Computed values

[r2SCAN+D3(BJ)] Sn2TiS2Se4 (P-3m1), -1.5% biaxial strain in the (0001) plane: lattice constant a = 3.646 Å, lattice constant c = 18.33 Å, density = 5.235 g/cm³, mean distance to the nearest neighbour = 2.600 Å, shortest distance from Se to its first shell of neighbours = 2.662 Å, longest distance from Se to its first shell of neighbours = 2.663 Å
[DFT-r2SCAN] GaLaNi (P-6m2, No. 187): lattice constant a = 4.268 Å, lattice constant c = 4.058 Å, density = 6.933 g/cm³, mean distance to the nearest neighbour = 2.707 Å
[DFT-PBEsol] Hf2ZrTiN4 (P4mm): lattice constant a = 3.156 Å, lattice constant c = 8.894 Å, density = 10.35 g/cm³, mean distance to the nearest neighbour = 2.176 Å
[DFT-HSE06] Al₂AsIn₄PSb₄ (C2, No. 5), 3 GPa: lattice constant a = 6.122 Å, lattice constant b = 18.37 Å, lattice constant c = 6.122 Å, density = 5.337 g/cm³, mean distance to the nearest neighbour = 2.594 Å, shortest distance from In to its first shell of neighbours = 2.570 Å
[DFT-PBEsol] half-Heusler AlGeLi: lattice constant a = 5.953 Å, density = 3.355 g/cm³, mean distance to the nearest neighbour = 2.578 Å, mean distance from Ge to its 8 nearest neighbours = 2.578 Å; vs lab value: a = 5.978 Å (293 K, diffraction)
[r2SCAN+D3(BJ)] BiInSb2S6 (R3m): lattice constant a = 3.901 Å, lattice constant c = 55.16 Å, density = 5.207 g/cm³, mean distance to the nearest neighbour = 2.680 Å
[DFT-HSE06] ordered GaP₀.₈Sb₀.₂ (Imm2, No. 44), (100) biaxial strain, ε = +0.5%: lattice constant a = 3.944 Å, lattice constant b = 19.90 Å, lattice constant c = 5.619 Å, density = 4.476 g/cm³, mean distance to the nearest neighbour = 2.399 Å, shortest distance from Sb to its first shell of neighbours = 2.570 Å
[DFT-r2SCAN] Nb₂O₇Sn₂ (C2/m, No. 12): lattice constant a = 8.043 Å, lattice constant b = 7.209 Å, lattice constant c = 5.434 Å, density = 5.655 g/cm³, mean distance to the nearest neighbour = 1.928 Å, β of the conventional cell = 93.94 °